{"formula": "AuRbTe2", "sg": "P4/mbm", "xc": "a thermal average over PBEsol's bands (fitted to HSE06's, with spin-orbit coupling)", "electrons' conductivity mass on HSE06's bands [mₑ]": 0.646}
{"formula": "Sr3O5", "sg": "C2/m", "xc": "r2SCAN meta-GGA", "volume [Å³ per atom]": 14.9}
{"formula": "Pd2As", "sg": "Cmc2_1", "xc": "r2SCAN meta-GGA", "width of the hyperbolic range of photon energy [eV]": 0.00, "chroma C*": 2, "lightness L*": 80, "redness a*": 1, "yellowness b*": 1, "least plasma energy over polarisations [eV]": 2.89}
{"formula": "LiZnSb", "sg": "F-43m", "xc": "r2SCAN with spin-orbit coupling", "split-off energy of the valence edge in r2SCAN [eV]": 0.662, "spin splitting at the valence edge in r2SCAN [meV]": 0.000, "spin splitting at the conduction edge in r2SCAN [meV]": 3, "Rashba coefficient of the conduction edge in r2SCAN [eV Å]": 0.39, "share of the conduction edge's spins on one axis in r2SCAN [%]": 50}
{"formula": "In9Ni2K", "sg": "P6/mmm", "xc": "r2SCAN meta-GGA", "volume [Å³ per atom]": 23.9, "measured": "volume = 23.64 Å³/atom (293 K, diffraction)"}
{"formula": "SrCd2Ga2", "sg": "I4/mmm", "xc": "r2SCAN meta-GGA", "magnetic moment [μB per atom]": 0.00}
{"formula": "CsWB3O8", "sg": "P1", "xc": "r2SCAN meta-GGA", "calculated least direct gap [eV]": 3.42}
{"formula": "GaAuLi", "sg": "F-43m", "xc": "r2SCAN meta-GGA", "formation energy [eV per atom]": -0.36}
{"formula": "majindeite (Mo3Mg2O8)", "xc": "r2SCAN with independent particles and HSE06's gap, at 589 nm", "birefringence at 589 nm, if that lies below the direct gap": 0.683, "refractive index at 589 nm, if that lies below the direct gap": 2.66}
{"formula": "NbSrO3", "sg": "P4/mbm", "xc": "r2SCAN meta-GGA", "volume [Å³ per atom]": 13.1, "measured": "NbSrO3 (Pnma): volume = 13.07 Å³/atom (diffraction)"}
{"formula": "A15 PtNb3", "xc": "r2SCAN meta-GGA", "root-mean-square Fermi velocity [10⁵ m/s]": 1.81}
{"formula": "TiReO5CN", "sg": "Cm", "xc": "r2SCAN+rVV10", "formation energy [eV per atom]": -1.46}
{"formula": "Sn4RhNa3", "sg": "P4/mmm", "xc": "r2SCAN+rVV10", "formation energy [eV per atom]": -0.20}
{"formula": "LuKSe2", "sg": "R-3m", "xc": "HSE06 hybrid DFT", "calculated least direct gap [eV]": 3.84}
{"formula": "SnPo2", "sg": "P-3m1", "xc": "r2SCAN meta-GGA", "magnetic moment [μB per atom]": 0.00}
{"formula": "chalcopyrite BeSiN2", "sg": "I-42d", "xc": "r2SCAN meta-GGA", "magnetic moment [μB per atom]": 0.00}
{"formula": "InBi2KO6", "sg": "R3", "xc": "r2SCAN, for one domain at 0 K", "size of the longitudinal piezoelectric coefficient d along c [pC/N]": 2.5}
{"formula": "α-AlF3", "xc": "HSE06 hybrid DFT", "calculated least direct gap [eV]": 10.73, "measured": "band gap = 11.0 eV (approximate value)"}
{"formula": "GaHg8Lu", "sg": "R-3m", "xc": "a learned potential, which relaxed it where DFT didn't", "volume, as a learned potential alone relaxes it [Å³ per atom]": 22.11, "formation energy, as a learned potential alone relaxes it [eV per atom]": -0.133, "energy above rivals, as a learned potential alone relaxes it [meV per atom]": 56}
{"formula": "MgTaO2N", "sg": "Cc", "xc": "HSE06 hybrid DFT", "calculated least direct gap [eV]": 4.03}
{"formula": "thorianite (ThO2)", "xc": "HSE06 hybrid DFT", "volume [Å³ per atom]": 14.5, "measured": "volume = 14.63 Å³/atom (diffraction)"}
{"formula": "RbIBr2", "sg": "I4/mcm", "xc": "r2SCAN+rVV10", "volume [Å³ per atom]": 39.3}
{"formula": "AlPt2Ca2", "sg": "C2/c", "xc": "r2SCAN meta-GGA", "width of the hyperbolic range of photon energy [eV]": 0.00, "chroma C*": 4, "lightness L*": 79, "redness a*": -2, "yellowness b*": 4, "least plasma energy over polarisations [eV]": 1.83}
{"formula": "Mg9Sc2O9N2", "sg": "I4/mmm", "xc": "r2SCAN meta-GGA", "magnetic moment [μB per atom]": 0.00}